Calculated properties

In experiments on CdF2 (Fm-3m), the volume is 13.03 Å³/atom (diffraction). r²SCAN+rVV10 predicts that cubic cadmium fluoride has a cell volume per atom of 13.0 A^3/atom. GLLB-SC gives InAl2N3 in I-4m2 (-4.5% biaxial strain in the (001) plane) a calculated E$_{g}$^dir of 3.155 eV. Experiment gives MgF2 (P42/mnm) at ambient pressure a highest zone-centre phonon of 515 cm⁻¹ (polarized Raman scattering at room temperature). PET-OMAD-S (machine-learned potential) gives rutile magnesium fluoride in P4$_{2}$/mnm (at 3 GPa) (remark: without LO-TO splitting) a highest phonon wavenumber at q = 0 (without LO–TO splitting) of 522 cm^-1. PET-MAD-S 1.6+D3(BJ) (machine-learned potential) predicts that zinc blende beryllium selenide in F$\bar{4}$3m has a κ$_{l}$,avg (300 K) of 111.2 W/(m K) and a κ$_{l}$,avg (300 K, no isotope scattering) of 266.3 W/(m K). PET-OMAD-S (machine-learned potential) gives trigonal zinc silicon nitride in P3m1 (+2% biaxial strain in the (10-10) plane, other dimensions held) a strain-induced change in total energy of 10.96 meV atom⁻¹ and an avg. in-plane stress (+ = tension) of 7.946 GPa. DFT-PBE predicts that CsCl-type titanium aluminide has a mean density of states in a window of roughly ±0.2 eV centred on E$_{F}$ of 1.139 states/eV per atom and an average Fermi velocity of 2.742 10⁵ m/s. PET-MAD-S 1.6 (machine-learned potential) predicts that D022 Ga$_{3}$Ta (+2.4% biaxial strain in the (001) plane, other dimensions held) has a strain-induced change in total energy of 16.10 meV atom⁻¹ and an avg. in-plane stress (+ = tension) of 6.504 GPa. DFT (LDA) gives trigonal AlScN$_{2}$ in P3m1 (on the lattice of GaAlN2) a directional harmonic mean hole mass ⟨1/m$_{h}$*⟩⁻¹ of 1.732 m_0.